Calculated properties

1. Ta2Nb2AsP3 (Cm), -1.2% biaxial strain in the (010) plane: PET-MAD-S 1.6 (machine-learned potential) E_strain 4.416 meV/atom, ⟨σ∥⟩ (tension positive) -3.705 GPa
2. ScPb2TaO6 (Amm2): MACE-MPA-0 (machine-learned potential) wavenumber of the lowest-lying optical phonon at the Brillouin zone centre (negative if imaginary) 38.94 cm⁻¹
3. C3Ge3Sn8 (No. 8): PBE theoretical density 5.886 g/cc, average distance from each atom to its closest neighbor 2.334 angstrom, a-axis lattice constant 18.28 angstrom, unit cell dimension b 4.016 angstrom, lattice parameter c 10.02 angstrom, β (conventional cell) 112.5 °
4. CuAuO2 (R-3m): BLYP (remark: doubtful: the run may have ended in a false, metastable or unconverged electronic or spin state) density of states N(E) averaged over approximately EF ± 0.2 eV 0.961 states/eV per atom, average Fermi velocity 2.577 10⁵ m/s, highest spin moment of any atom 0.000 Bohr magnetons
5. Al3InSb4 (No. 38), +2% [001] uniaxial strain: PET-OMAD-S (machine-learned potential) E_strain 1.884 meV/atom, uniaxial normal stress (compression negative) 0.987 GPa
6. Ba2O6SnTa (No. 123), at 2.5 GPa: r2SCAN+rVV10 density of states N(E) averaged over approximately EF ± 0.2 eV 0.098 states/eV per atom
7. Ge3Si7 (No. 8): GFN1-xTB (tight binding) (remark: doubtful) electron effective mass 0.36 m0
8. Al4Cu2NiPt (No. 47), (001) plane strained biaxially by +2%, remaining dimensions unchanged: MACE-MPA-0 (machine-learned potential) (remark: doubtful: it relaxed to a cell whose proportions differ from the given one's by over 8%) E_strain 9.374 meV/atom, ⟨σ∥⟩ (tension positive) 5.345 GPa
9. beta-bismuth monoiodide (No. 12), +0.5% [100] uniaxial strain: LDA electron effective mass 0.16 m0 [measured: BiI (C2/m): electron mass = 0.15 m_e (2.6e+18 carriers per cm³, in the basal plane, Shubnikov-de Haas cyclotron mass)]
10. Ge2HfNiSi2 (No. 22): SevenNet-0 (machine-learned potential) (remark: without LO-TO splitting) highest optical phonon frequency at Γ 236 cm⁻¹
11. TaNb4C5 (C2/m): r2SCAN enthalpy of formation -0.7 eV atom⁻¹
12. Cd3Se2Te2Zn (No. 156): SevenNet-l3i5+D3(BJ) (machine-learned potential) bulk modulus B0 46 GPa
13. tantalum diselenide, 2D form, ε = +3% along the shortest lattice translation, zero transverse strain: r2SCAN density of states N(E) averaged over approximately EF ± 0.2 eV 0.764 states/eV per atom
14. Ge2SSe (R-3m): PET-OMat-S (machine-learned potential) wavenumber of the lowest-lying optical phonon at the Brillouin zone centre (negative if imaginary) -116.8 cm⁻¹
15. Ni2CrGaO5 (P63/mmc): PBE+U enthalpy of formation -1.5 eV atom⁻¹
16. Al2CuNi (No. 123), -1.5% equibiaxial strain in (110): PBE atomic volume 12 Å3/atom